Computed values

| Formula | Theory | Density of states within about 0.2 eV of the Fermi level [states/eV per atom] | Mean Fermi velocity [10⁵ m/s] | Spin polarisation near the Fermi level [%] | Largest spin moment on one atom [μB] | experimental value |
|---|---|---|---|---|---|---|
| fcc cobalt monohydride | PBEsol | 0.602 | 3.666 | -56.46 | 1.193 | ordered moment 1.3 μB (powder, for Co) |